{"compound": "NbSnSe₂Te₂", "space_group": "P6̄m2", "system": "at 3 GPa", "method": "DFT-PBEsol", "DOS near EF (about ±0.2 eV) [states/eV per atom]": 0.515}
{"compound": "boron nitride", "space_group": "P6̄m2", "method": "GFN1-xTB (tight binding)", "volume [Å³ per atom]": 9.3, "lab value": "BN (F-43m): volume 5.91 Å³/atom (diffraction)"}
{"compound": "ReMoO₆", "space_group": "P42₁2", "method": "PET-OMat-S (machine-learned potential)", "volume [Å³ per atom]": 13.8}
{"compound": "ordered Ga₀.₅Al₁.₅O₃", "space_group": "R3", "system": "+3% uniaxial strain along [0001], other dimensions held", "method": "PBE+D3(BJ)", "directional harmonic mean hole mass ⟨1/mh*⟩⁻¹ [m0]": 2.001}
{"compound": "lanthanum aluminium oxide", "space_group": "I4/mcm", "method": "DFT (LDA)", "calculated Eg [eV]": 3.50, "lab value": "LaAlO3 (perovskite, R-3c): band gap 5.6 eV"}
{"compound": "cadmium indium telluride", "space_group": "P1", "method": "RPBE", "calculated Eg [eV]": 0.56, "lab value": "CdIn2Te4 (I-4): band gap 1.27 eV (optical absorption)"}
{"compound": "NbW₂Mo₂Si₁₀", "space_group": "Fmmm", "method": "PET-OMAD-S (machine-learned potential)", "volume [Å³ per atom]": 13.5}
{"compound": "Ba₃TaTi₂O₉", "space_group": "P4/mmm", "system": "-2% biaxial strain in the (001) plane", "method": "WC", "DOS near EF (about ±0.4 eV) [states/eV per atom]": 0.180}